DFT results

Within r²SCAN, Mo2VCsO8 [P-3m1] (4 GPa) is found to have a net spin moment of 0.17 μB per atom.

ordered Cd0.5Zn0.5S [P3m1] ((0001) in-plane biaxial strain of +1.5%) was studied in GGA-PBE (remark: doubtful), where its ε(0) equals 10.4.

Within GGA-PBE, AlB2P2Sb [P3m1] (lattice fixed to that of AlB2P2As) is found to have a bulk modulus B_0 of 146 GPa.

PtFe [Pm-3m] was studied in EAM (force field) (remark: not the ground state), where its bulk modulus B_0 equals 246 GPa. When PtFe (L1_0 tetragonal, P4/mmm) is measured, the bulk modulus is 231 GPa (300 K, high-pressure synchrotron powder XRD).

LaPd2Ge2 [I4/mmm] (at 8 GPa) was studied in GGA-PBE, where its DOS within ~0.2 eV of E_F equals 0.516 states/eV per atom.

Within GGA-PBEsol, SiAs2O7 [P63/m] is found to have a calculated lowest direct bandgap of 3.127 eV.

ordered In1.5Ga0.5O3 [R3] was studied in SevenNet-l3i5 (machine-learned potential), where its mean atomic volume equals 12.4 Å^3/atom.

Cu3AgCo2 [Pm] was studied in GGA-PBEsol, where its E_f equals 0.21 eV atom⁻¹.

Within PBEsol+D3, AlGa5P2As4 [R3] (remark: doubtful: it includes the strain energy of another functional's geometry) is found to have an E_f of -0.36 eV atom⁻¹.

Within GGA-PBEsol, La2FeScO6 [P4/mmm] (at 20 GPa) is found to have a mean atomic volume of 11.0 Å^3/atom.

Al3P2As [Cc] was studied in LDA (remark: doubtful: it includes the strain energy of another functional's geometry), where its energy relative to the Imm2 ordering equals -0.390 meV atom⁻¹.

Sn3TiS7Te [R3m] was studied in SevenNet-0 (machine-learned potential), where its mean atomic volume equals 24.2 Å^3/atom.

Within GGA-PBE, SnCu2Ag [F-43m] is found to have a mean atomic volume of 16.4 Å^3/atom.

Sc4CN3 [Pm-3m] was studied in GGA-PBEsol (remark: without LO-TO splitting), where its ω_max(Γ) equals 536 cm⁻¹.

Within GGA-PBEsol, a sheet of In2Te3 (-1% biaxial strain in its plane) is found to have an average nearest-neighbor distance of 2.895 Å, a thickness t measured between outermost atomic centres of 7.059 Å, a shortest Te–neighbor distance in the first coordination shell of 2.845 Å and a distance from Te to its farthest first-shell neighbor of 3.098 Å.

Within MS2, CuGaCsAs2 [P-4m2] (remark: doubtful) is found to have a DOS within ~0.2 eV of E_F of 0.199 states/eV per atom.